Simulation summary

* 1:2 ordered perovskite Ba$_3$NiNb$_2$O$_9$, -2.25% uniaxial strain along [11-20]: LDA+U largest spin moment on one atom 1.708 μB; vs measured: unstrained Ba3NiNb2O9 (P-3m1): ordered moment 1.81 μB (for Ni, 2 K, neutron powder diffraction)
* tetragonal barium ruthenium iron oxide (Ba$_2$RuFeO$_6$) (P4/mmm), P4/mmm order with 33% unlike pairs: HSE06 largest spin moment on one atom 4.096 μB
* tetragonal magnesium silver molybdenum selenide (MgAg$_2$MoSe$_4$) (I$\bar{4}$): AM05 (remark: not the ground state) largest spin moment on one atom 1.368 μB
* trigonal Eu$_2$H$_3$Cl (P$\bar{3}$m1): r2SCAN largest spin moment on one atom 6.747 μB
* triclinic C$_{10}$H$_{10}$FeN$_4$O$_{10}$ (P$\bar{1}$): HSE06 largest spin moment on one atom 3.607 μB
* tetragonal ruthenium titanium tantalum oxide (RuTiTaO$_6$) (P4$_2$nm), -1.5% biaxial strain in the (001) plane, other dimensions held: r2SCAN largest spin moment on one atom 0.814 μB, energy relative to the unstrained cell 9.430 meV/atom, mean in-plane stress, positive in tension -8.825 GPa
* Na2MnSiSe4 (P-4): PBEsol+SOC largest spin moment on one atom 4.193 μB, largest orbital moment on one atom, in size 0.014 μB
* rhombohedral lead rhenium fluoride (PbReF$_6$) (R$\bar{3}$m): AM05 largest spin moment on one atom 1.403 μB
* Mn2NiMoO6 (R3): HSE06 (remark: doubtful) largest spin moment on one atom 4.231 μB
* tetragonal gadolinium molybdenum oxide (Gd$_2$MoO$_6$) (I$\bar{4}$2m): HSE06 largest spin moment on one atom 6.846 μB
* PdF2-type NiF2 (Pa-3): HSE06 largest spin moment on one atom 1.807 μB; vs measured: NiF2 (rutile, P42/mnm): ordered moment 2 μB (for Ni)
* orthorhombic strontium vanadium oxide (SrV$_{10}$O$_{15}$) (Cmce), +2% uniaxial strain along [010]: HSE06 (remark: doubtful) largest spin moment on one atom 1.842 μB
* monoclinic uranium vanadium oxide (UV$_2$O$_6$) (C2/m): PBEsol+SOC largest spin moment on one atom 1.344 μB, largest orbital moment on one atom, in size 1.529 μB
* C14H24N2NiO15P4 (C2/c): LDA largest spin moment on one atom 1.530 μB
* BaNiSe2O8 (R-3): MS0 largest spin moment on one atom 1.730 μB
* tetragonal barium cobalt osmium oxide (Ba$_2$CoOsO$_6$) (I4/mmm), on the lattice of Sr2CoOsO6: HSE06 largest spin moment on one atom 2.717 μB